We ran G₀W₀@r2SCAN on HfGeTe4 [Cmc21] (start: r²SCAN) and found that its lowest direct r2SCAN+G0W0 bandgap is 0.93 eV and its minimum direct gap minus fundamental gap from G0W0 on top of r2SCAN is 0.08 eV. When Cs5Ag2F8 [Immm, orthorhombic] is calculated with PBE, the D_calc is 4.22 g/cm³, the signed distance to the hull of all other phases (positive above) is 69 meV/atom and the crystal binding energy relative to isolated atoms is 3.29 eV per atom. When MnScZrF9 [P3m1] is calculated with PBEsol, the D_calc is 2.94 g/cm³. We ran r²SCAN on orthorhombic ZnSb and found that its net magnetic moment μ is 0.00 μB/atom. We ran r2SCAN+rVV10 on PbEuS2 [P4/mmm, tetragonal] and found that its D_calc is 6.81 g/cm³, its signed distance to the hull of all other phases (positive above) is 3 meV/atom, its crystal binding energy relative to isolated atoms is 4.49 eV per atom and its density of states at the Fermi energy is 0.07 per eV per atom. We ran r²SCAN on Na2Ca8O9 [R-3m, rhombohedral] and found that its V/N is 13.7 Å3/atom. When LaAuS [Pnma, orthorhombic] is calculated with r2SCAN+rVV10, the theoretical min. direct gap is 1.40 eV. When CaNiMn2O6 [Cmmm] is calculated with r2SCAN+U (remark: the magnetic order is undecided), the net magnetic moment μ is 0.60 μB/atom. We ran r²SCAN on Hf3Ta2Ge3C [P63/mcm, hexagonal] and found that its D_calc is 12.97 g/cm³, its signed distance to the hull of all other phases (positive above) is -61 meV/atom, its crystal binding energy relative to isolated atoms is 6.84 eV per atom and its density of states at the Fermi energy is 0.11 per eV per atom. When RbH2PO4 [P1] is calculated with rev-vdW-DF2, the V/N is 14.2 Å3/atom. Measurements on RbH2PO4 (Fdd2) find a volume of 13.04 Å³/atom (diffraction). When Zn2NI [Pnma] is calculated with r²SCAN, the theoretical min. direct gap is 2.35 eV. When Mg2Co2O8H7 [P1] is calculated with the learned potential PET-OMATPES, at its own relaxed structure and not DFT's, the V_0 (MLIP-relaxed structure) is 7.45 Å3/atom, the MLIP formation energy (MLIP-relaxed structures) is -1.504 eV per atom and the ML-potential decomposition energy (negative if stable, all structures relaxed with the same potential) is 25 meV/atom. When Ca2Mn2O5 [Pbam] is calculated with r2SCAN+U, the V/N is 11.4 Å3/atom. We ran r²SCAN on Li2CoGe [F-43m, cubic] (spin-restricted) and found that its ΔH_f is -0.13 eV per atom. We ran r²SCAN on KFe3GeO7 [P3] and found that its signed distance to the hull of all other phases (positive above) is -1 meV/atom. We ran r²SCAN on SrNiGe [Pnma, orthorhombic] and found that its net magnetic moment μ is 0.00 μB/atom. When PdIBr [Pc, monoclinic] is calculated with r2SCAN+rVV10, the theoretical energy gap is 0.31 eV. We ran r²SCAN on LiMgOs2O8 [Cmmm, orthorhombic] and found that its net magnetic moment μ is 0.00 μB/atom. When Cu6CrO8Cl [Fm-3m, cubic] is calculated with r²SCAN (remark: the magnetic order is undecided), the net magnetic moment μ is 0.19 μB/atom. We ran r2SCAN+rVV10 on ThPt2 [I4/mmm, tetragonal] and found that its theoretical energy gap is 0.00 eV. In experiments on it, the band gap is 0 eV (metallic, no gap). We ran PBEsol+DMFT at 600 K, paramagnetic on CuNi2O3 [C2/m, monoclinic] (double counting: following, kelvin: 600) and found that its theoretical paramagnetic-phase band gap from dynamical mean-field theory is 3.2 eV, its largest long-lived local moment along one axis in paramagnetic DMFT is 1.9 Bohr magnetons and its maximum DMFT instantaneous local moment √⟨m_z²⟩ is 1.91 Bohr magnetons. We ran HSE06 on Cd2V2O7 [C2/m] and found that its theoretical energy gap is 3.94 eV. When LiAuTe2O8 [C2/m, monoclinic] (spin-restricted) is calculated with r²SCAN, the V/N is 13.5 Å3/atom. When Y(OH)3·H2O [Pc] is calculated with r2SCAN+rVV10, the net magnetic moment μ is 0.00 μB/atom. We ran r²SCAN on Li2MnIn [F-43m, cubic] and found that its theoretical energy gap is 0.00 eV. When CeRhPt2 [P4/mmm, tetragonal] is calculated with r²SCAN, the compression modulus is 189 GPa. When Li2CuO2 [Immm, orthorhombic] is calculated with HSE06+D3, the ΔH_f is -1.55 eV per atom. When Li2CuO2 (Immm) is measured, the formation enthalpy is -778.2 kJ/mol (powder, 298 K, oxide melt drop solution calorimetry). When ThPa2Hf2P5 [P63/mmc, hexagonal] is calculated with r²SCAN, the net magnetic moment μ is 0.00 μB/atom. When YAuSn [P63mc, hexagonal] (compare: structure) is calculated with RPBE against the same structure, the E − E_ref (RPBE, ref: lower-energy structure in the trial report) is 39 meV/atom. We ran r²SCAN on NaYbLuF6 [P3, trigonal] and found that its ΔH_f is -3.98 eV per atom. We ran r²SCAN on LiAl2RuO6 [R3, rhombohedral] and found that its D_calc is 4.67 g/cm³ and its crystal binding energy relative to isolated atoms is 5.54 eV per atom. We ran HSE06 on ordered Cs0.5K0.5ClO4 [R-3m, rhombohedral] and found that its V/N is 18.2 Å3/atom.